1. Pb3Ge3S2Se4 (P-3m1): OFR2 volume per atom 24.1 Å^3/atom
2. Sn₃Ge₂Si₇ (P3m1): r2SCAN+SOC volume per atom 24.0 Å^3/atom
3. L12 Pt₃Ga: mBEEF volume per atom 14.4 Å^3/atom; vs measured: Pt3Ga (P4/mbm): volume = 14.76 Å³/atom (diffraction)
4. MgAs2 (Cmce): PBEsol volume per atom 21.3 Å^3/atom
5. CaIrPb₂ (Cmcm): HSE06 volume per atom 24.1 Å^3/atom
6. Pt2Si3 (P63/mmc): LDA volume per atom 15.6 Å^3/atom
7. WB2 (R-3m): r²SCAN volume per atom 9.1 Å^3/atom; vs measured: WB2 (P6/mmm): volume = 8.03 Å³/atom (diffraction)
8. HfWO₅ (Pm), +2% biaxial strain parallel to (001): PET-OMat-S (machine-learned potential) volume per atom 13.7 Å^3/atom
9. Zr₂CrWTa₄C₈ (P-1): MACE-MPA-0 (machine-learned potential) volume per atom 11.2 Å^3/atom
10. Ag₂MnSiS₄ (I-42m), parallel spins: r²SCAN volume per atom 21.4 Å^3/atom
11. V2TaIr9 (P4/mmm): PBEsol volume per atom 14.0 Å^3/atom
12. ScF₃ (Pm-3m): PET-OMAD-S (machine-learned potential) volume per atom 16.3 Å^3/atom; vs measured: volume = 16.15 Å³/atom (300 K, diffraction)
13. ZnIn₂Se₄ (R3m), +3% biaxial strain parallel to (0001): r2SCAN+D3(BJ) volume per atom 27.0 Å^3/atom; vs measured: unstrained ZnIn2Se4 (I-4): volume = 26.60 Å³/atom (diffraction)
14. Ti₂TaNbCu₂Al₁₀ (I4/mmm): r²SCAN volume per atom 15.5 Å^3/atom
15. CrRh₂S₄ (Fd-3m): r²SCAN volume per atom 17.7 Å^3/atom
16. Ni2In (Pnma), +1.5% uniaxial strain along [001]: r²SCAN volume per atom 13.6 Å^3/atom; vs measured: unstrained Ni2In (P63/mmc): volume = 12.97 Å³/atom (diffraction)
17. CsO₄Cl (P4₂/nmc): PBEsol volume per atom 19.7 Å^3/atom; vs measured: CsO4Cl (F-43m): volume = 21.01 Å³/atom (diffraction)
18. Hg₂MgZnSe₄ (Fmm2): r²SCAN volume per atom 26.9 Å^3/atom
19. MgSnP₂O₈ (C2/m), -0.5% biaxial strain parallel to (010): MACE-MPA-0 (machine-learned potential) volume per atom 11.9 Å^3/atom
20. Ag₂AlBiO₄ (P2/m): PBEsol volume per atom 14.1 Å^3/atom
21. Zr₄HfWN₆ (C2/m): HSE06 volume per atom 13.3 Å^3/atom
22. MnNi₅Al (P4/mmm): HSE06 (remark: not the ground state; doubtful: it relaxed to a cell whose proportions differ from the given one's by over 8%) volume per atom 12.5 Å^3/atom
23. Ca₄Se₃ (R-3m): rev-vdW-DF2 volume per atom 28.5 Å^3/atom
24. HfTi₃N₂ (P4mm): r²SCAN volume per atom 13.0 Å^3/atom
25. TaNbPd₆ (P2₁/m), under an applied pressure of 2 GPa: PET-MAD-S 1.6 (machine-learned potential) volume per atom 15.1 Å^3/atom
26. Pb2SeS (P4/mmm): PBEsol volume per atom 27.0 Å^3/atom
27. CsRbK2Sr4Bi4 (I4mm), -0.8% biaxial strain in the (001) plane: PET-OMAD-S+D3(BJ) (machine-learned potential) volume per atom 42.4 Å^3/atom
28. FeNiAl₂ (P4/mmm): HSE06 volume per atom 11.5 Å^3/atom
29. SrMn2N3 (Cmcm), -0.75% biaxial strain in the (010) plane: r²SCAN volume per atom 13.7 Å^3/atom
30. ZrNi₂Sb (Fm-3m): SevenNet-0 (machine-learned potential) volume per atom 15.8 Å^3/atom
31. MgS (P4₂/mnm): BEEF-vdW volume per atom 24.1 Å^3/atom; vs measured: MgS (Fm-3m): volume = 17.61 Å³/atom (diffraction)
32. C₁₀H₁₀Br₂O₂ (Cc), under an applied pressure of 2 GPa: PET-OMAD-S+D3(BJ) (machine-learned potential) volume per atom 9.3 Å^3/atom; vs measured: C10H10Br2O2 (Cc) at ambient pressure: volume = 11.84 Å³/atom (295 K, diffraction)